Computed values

Within AM05, cubic Na3SbS4 (remark: doubtful: it includes the strain energy of another functional's geometry) is found to have a formation energy of -0.72 eV/atom.

Co6TiMgC2 (P4/mmm, tetragonal) was studied in PBEsol, where its volume equals 10.3 Å³/atom.

Mg2ZnO3 (Immm) (+4.5% biaxial strain in the (001) plane) was studied in GLLB-SC, where its electron effective mass equals 0.34 m_e.

Within MACE-MPA-0 (machine-learned potential), NiCu2Al3 (P-3m1) (remark: without LO-TO splitting) is found to have a highest zone-center phonon of 312 cm-1.

Within r2SCAN, GaIn3S6 (R3, rhombohedral) is found to have a volume of 21.2 Å³/atom.

Si2GeO6 (C222, orthorhombic) (biaxial ε_∥ = -1%, (010) plane) was studied in PBE+D3(BJ), where its electron effective mass equals 0.55 m_e.

CoNb4P (P4/mcc, tetragonal) was studied in PBE, where its lattice constant a equals 6.145 Å and its lattice constant c equals 5.037 Å. When it is measured, a = 6.118, c = 4.996 Å (diffraction).

Os2HfMgC4 (P4mm, tetragonal) was studied in PBE, where its density of states within about 0.2 eV of the Fermi level equals 0.499 states/eV per atom.